According to rVV10, 2H-TaSe2 (+1.6% uniaxial strain along [1-100], other dimensions held) has a density of states N(E) averaged over approximately E_F ± 0.2 eV of 0.877 states/eV per atom, a strain energy of 2.582 meV/atom and a tension-positive uniaxial stress of 2.222 GPa.
At the DFT (r2SCAN) level, Ti2NiAu [#99] (-1.2% biaxial strain in the (100) plane) shows a V/N of 15 Å^3/atom.
According to LAK, Ba2FeTaO6 [#225] (remark: not the ground state) has a net spin moment of 0.5 Bohr magnetons per atom.
According to MS2, AlB2N2P [#119] (+3% uniaxial strain along [001]) has a V/N of 9 Å^3/atom.
At the PET-OMat-S (machine-learned potential) level, TiPd7 [#225] (+1.5% biaxial strain in the (001) plane) shows a strain energy of 2.856 meV/atom and a mean biaxial stress (tension positive) of 2.064 GPa.
According to LDA+SOC, rhombohedral MoS2 (+2% uniaxial strain along [1-100], other dimensions held) has a theoretical VBM–CBM gap of 0.7 eV.
According to HSE06+D3(BJ), Ti2NbTe2 [I4/mmm] (on the lattice of Hf2NbTe2) has a theoretical VBM–CBM gap of 0.0 eV.
At the DFT-LDA level, Mg2ZrTiN4 [#10] shows a V/N of 10 Å^3/atom.
At the HSE12 level, ordered TaGe0.75Sn0.25 [#160] shows a V/N of 19 Å^3/atom.
According to DFT (PBEsol), Al4P3As [P-4m2] has an electron effective mass of 0.30 m₀.
According to DFT (PBEsol), RuIr [#156] has a V/N of 14 Å^3/atom.
Measurements on unstrained Al4C3 (R-3m) find a band gap of 2.3 eV (single crystal, optical absorption). According to DFT (PBEsol), rhombohedral Al4C3 [#166] (-1.5% biaxial strain in the (11-20) plane) has a theoretical VBM–CBM gap of 1.0 eV.
According to DFT-LDA, MgVI4 [#10] has a theoretical VBM–CBM gap of 0.7 eV.
At the DFT (r2SCAN) level, Mg2CdZn2O5 [#166] (+0.75% uniaxial strain along [1-100]) shows a strain energy of 0.348 meV/atom and a tension-positive uniaxial stress of 1.595 GPa.
At the PET-OMAD-S (machine-learned potential) level, YCu4Ga [#65] shows a lowest optical-branch frequency at the BZ center (negative for an imaginary mode) of 58.55 cm^-1.
According to PET-MAD-S 1.6 (machine-learned potential), In2Ga3AlNP5 [#8] has an isotropic shear modulus μ (Hill approximation) of 45.42 GPa, a VRH-averaged elastic modulus E of 115.1 GPa, a highest Gamma-point phonon wavenumber of the calculated cell of 533.8 cm^-1, an enthalpy of mixing ΔH_mix from the Cm end members In5AlNP5 and Ga5AlNP5 of -11.13 meV/atom, a Hill-averaged Poisson ratio of 0.267 and an empirical Vickers hardness estimate of 6.858 GPa.